Computed values

| Formula | Symmetry | System | Functional | Remark | Result | expt. |
|---|---|---|---|---|---|---|
| LaTa2Ge2 | I4/mmm | -0.75% biaxial strain in the (100) plane | PET-OMAD-S (machine-learned potential) | - | volume per atom 20.1 Å^3/atom | - |
| CHfNW | #156 | - | WC | - | density of electronic states g(E) within roughly 0.2 eV on either side of the Fermi level 0.330 states/eV per atom | - |
| ordered Cd0.6Hg0.4S0.8Te0.2 | #44 | - | revPBE0 | - | computed direct band gap 1.449 eV | - |
| C6H9N3S2 | #4 | +3% biaxial strain in (001), no Poisson relaxation | DFT (LDA) | - | computed energy gap 1.79 eV | - |
| BiSTe | #12 | +1% isotropic strain within the (001) plane | DFT (PBEsol) | - | ΔE vs. the undeformed cell 1.080 meV atom⁻¹; average in-plane stress (σ_xx + σ_yy)/2 (tensile > 0) 0.587 GPa | - |
| BiS2Sb3Se2Te2 | #6 | - | HSE06+D3 | - | computed energy gap 0.52 eV | - |
| ordered Cu2CaSi0.5Ge0.5S4 | #38 | - | SevenNet-l3i5 (machine-learned potential) | without LO-TO splitting | highest-frequency Γ mode without LO–TO splitting 515 cm⁻¹ | - |
| CoCuIr4Ru2 | #21 | - | DFT (PBEsol) | - | unit-cell parameter a 5.264 Å; b 7.563 Å; lattice constant c 5.272 Å; ρ_calc 17.30 g/cm^3; average nearest-neighbour interatomic distance 2.624 Å | - |
| Al2Co3 | #123 | - | DFT (r2SCAN) | doubtful | net magnetic moment μ 0.52 Bohr magnetons per atom | - |
| AsIn6P4Sb | #21 | - | GFN1-xTB (tight binding) | - | arithmetic mean of the Voigt and Reuss shear moduli 15.20 GPa; Hill-averaged Young's modulus 42.13 GPa; isotropic Poisson ratio (VRH) 0.386; theoretical Vickers hardness (H_v, empirical model) 2.296 GPa; aggregate compressional wave velocity V_P 4.040 km s⁻¹; transverse wave speed c_T in a polycrystalline solid 1.743 km s⁻¹ | - |
| CuGa2MnPt2Ti2 | #115 | - | DFT (PBEsol) | - | frequency of the lowest Γ-point optical mode (negative values denote imaginary frequencies) 78.82 cm⁻¹ | - |
| C10H18Br2N4S2Sn | #2 | uniaxial strain ε = -2.4% along [010] | vdW-DF2 | doubtful: the cells may differ in a second way, such as a distortion that only some of them made, so their differences needn't come from the stated change | computed direct band gap 3.369 eV | - |
| AuBa2O6Sc | #225 | - | MS-PBEl | doubtful | electron effective mass 0.54 m_e | - |
| thallium antimony telluride | #166 | at 3 gigapascals | hybrid DFT (HSE06) | - | computed energy gap 0.15 eV | - |
| Ag6Au2Ti | #2 | constrained to the MnAu2Ag6 lattice | optPBE-vdW | - | density of electronic states g(E) within roughly 0.2 eV on either side of the Fermi level 0.486 states/eV per atom | - |
| Sn5Ge10Pb | P3m1 | -1% biaxial strain in the (0001) plane | PET-OMat-S (machine-learned potential) | - | ΔE vs. the undeformed cell 1.843 meV atom⁻¹; average in-plane stress (σ_xx + σ_yy)/2 (tensile > 0) -1.015 GPa | - |
| CuIn2Pd3 | #156 | - | optB86b-vdW | doubtful: it includes the strain energy of another functional's geometry | E_form -0.12 eV per atom | - |
| ordered Al0.5Ga0.5PTe2Se2 | #1 | - | DFT (r2SCAN) | doubtful | harmonic mean of the directional hole effective masses 0.531 m_e | - |
| BIr3Pb | #166 | - | BEEF-vdW | doubtful: it includes the strain energy of another functional's geometry | E_form 0.04 eV per atom | - |
| Au4V | #12 | -2.4% isotropic strain within the (001) plane | PBEsol+DMFT | - | largest screened d-shell local moment in the paramagnetic phase 2.564 μ_B; maximum instantaneous local moment of a d shell 2.960 μ_B | - |
| zirconium monotelluride | #187 | uniaxial strain ε = -2.4% along [11-20] | DFT (r2SCAN) | - | volume per atom 24.0 Å^3/atom | unstrained ZrTe (P-6m2): volume 23.68 Å³/atom (diffraction) |
| monoclinic CBr4 | C2/c | at 4 GPa | r2SCAN+D3(BJ) | without LO-TO splitting | highest-frequency Γ mode without LO–TO splitting 667 cm⁻¹ | - |
| CrMo6V | #65 | - | hybrid DFT (HSE06) | - | volume per atom 14.6 Å^3/atom | - |
| SnPbSi4CGe5 | R3 | - | DFT (r2SCAN) | - | E_form 0.30 eV per atom | - |